Computed values

Crystal, Symmetry, Case, Method, Remark, Result, experiment
Ti2Sn, P63/mmc, ε_biax = +1% in the (0001) plane, DFT-PBEsol, -, V/N 18.0 Å³ per atom, unstrained Ti2Sn (P63/mmc): volume = 17.81 Å³/atom (diffraction)
rock-salt ZrN, Fm-3m, -, LAK, -, V/N 12.4 Å³ per atom, volume = 11.99 Å³/atom (diffraction)
SeO2, P43212, -, PET-OMAD-S (machine-learned potential), doubtful: the cell is unstable against strain in DFT, elastic constant C11 -22.13 GPa; elastic constant C12 71.67 GPa; elastic constant C13 12.49 GPa; elastic constant C33 54.85 GPa; elastic constant C44 21.92 GPa, -
AgCu2Sn, F-43m, -, DFT-PBEsol, -, V/N 15.4 Å³ per atom, -
SnGeSiN4, Pm, -1.5% biaxial strain in the (100) plane, DFT-PBE, -, lattice constant a 8.087 Å; b-axis length 3.105 Å; lattice parameter c 8.040 Å; calculated density 5.079 g/cc; mean nearest-neighbor separation 1.834 Å; minimum first-shell distance around Si 1.717 Å, -
Au2PbSb2, Cmcm, -, DFT-r2SCAN, -, electronic density of states near the Fermi level (within about 0.2 eV) 0.507 states/eV per atom, -
LiVTe3O12, P2, -, PBE+U, -, lattice constant a 4.914 Å; b-axis length 8.432 Å; lattice parameter c 5.192 Å; β (conventional cell) 92.90 degrees, -
Si3C, R3m, uniaxially strained by -2% along [0001], DFT-PBEsol, "doubtful: the k-mesh, or the interpolation on it, may be too coarse", lattice constant a 3.334 Å; calculated density 2.817 g/cc; mean nearest-neighbor separation 2.007 Å; minimum first-shell distance around C 1.894 Å; largest C–ligand distance in the first coordination shell 1.996 Å, -
Hf2Zr3S10, C2/m, -, DFT-PBE, -, formation energy per atom -1.27 eV atom⁻¹, -
Cd2SeSO8, Amm2, lattice fixed to that of Cu2SeSO8, DFT-PBEsol, -, mean nearest-neighbor separation 1.661 Å; avg. NN distance at the Cd site (6 neighbors) 2.195 Å, -
MgGeN2, P3m1, at 6 GPa, DFT-PBEsol, -, lattice constant a 3.167 Å; lattice parameter c 5.300 Å; calculated density 4.507 g/cc; mean nearest-neighbor separation 1.857 Å; largest N–ligand distance in the first coordination shell 2.103 Å; change in cell volume -3.867 %, "MgGeN2 (Pna21) at ambient pressure: density = 4.41 g/cm³ (X-ray density, X-ray powder diffraction)"
wurtzite-derived ZnSiN2, -, uniaxially strained by -3% along [010], DFT-PBEsol, -, lattice constant a 5.293 Å; b-axis length 6.054 Å; lattice parameter c 5.057 Å; calculated density 4.980 g/cc; mean nearest-neighbor separation 1.803 Å; minimum first-shell distance around N 1.733 Å, "ZnSiN2 (Pna21): a = 5.246, b = 6.28, c = 5.022 Å (powder XRD, on the paper's own axes)"